{"formula": "GaHg2CuSeS3", "sg": "P1", "xc": "DFT-r2SCAN", "remark": "doubtful: the gap is so narrow that the bands may be crossed or inverted", "calculated band gap [eV]": 0.13}
{"formula": "GaTaY", "sg": "P4/nmm", "xc": "HSE12s", "calculated band gap [eV]": 0.00}
{"formula": "strontium dioxide", "sg": "Immm", "xc": "DFT-HSE06", "calculated band gap [eV]": 4.24}
{"formula": "chalcopyrite copper indium ditelluride", "xc": "r2SCAN+SOC", "calculated band gap [eV]": 0.24, "lab value": "band gap = 1.06 eV"}